Formula & Symmetry & System & Method & High-frequency relative permittivity & lab value \\
\hline
wurtzite CdS & P63mc & on the r2SCAN+rVV10 structure & r²SCAN+rVV10 with independent particles and HSE06's gap & 5.21 & electronic permittivity 5.27 (298 K) \\
MgAl$_{2}$O$_{4}$ spinel & Fd-3m & - & RPBE & 3.09 & electronic permittivity 3 (square of refractive index) \\
HgIn2Te4 & I-42m & on the r2SCAN+rVV10 structure & DFT-r2SCAN & 9.85 & electronic permittivity 8.53 (defect stannite, single crystal, along c, 300 K, infrared reflectivity) \\
perovskite KCoF$_{3}$ & Pm-3m & - & PBE+D3 & 3.05 & electronic permittivity 2.18 (infrared reflectivity fit) \\
CaV$_{2}$O$_{6}$ & C2/m & - & r²SCAN0 & 3.33 & - \\
Ba(N$_{3}$)$_{2}$ & P2$_{1}$/m & - & r²SCANh & 2.87 & - \\
stibnite Sb$_{2}$S$_{3}$ & Pnma & - & r²SCAN+rVV10 & 11.2 & electronic permittivity 7.2 (in the basal plane, 320 K, infrared reflectance) \\
LiBaF$_{3}$ & Pm-3m & - & r²SCANh & 2.45 & - \\
2H-SnS$_{2}$ & P-3m1 & - & DFT-HSE06 & 5.27 & electronic permittivity 5.7 (along c) \\
MgTe$_{2}$O$_{5}$ & Pbcn & - & B3LYP & 3.80 & - \\
spinel Ag$_{2}$MoO$_{4}$ & - & - & RPBE & 4.63 & - \\
Ag$_{2}$Mo$_{2}$O$_{7}$ & P-1 & - & PBE+D3 & 6.09 & - \\
CaCuP$_{2}$O$_{7}$ & P2$_{1}$/c & - & B3LYP & 2.81 & - \\
Ba2TiGe2O8 & Cmm2 & - & r²SCANh & 3.15 & - \\
chalcopyrite CdGeP$_{2}$ & I-42d & - & PBE+D3 & 12.4 & electronic permittivity 9.85 (chalcopyrite) \\
α-Cr$_{2}$O$_{3}$ & - & - & PBE+U & 6.46 & electronic permittivity 6.5 (square of refractive index) \\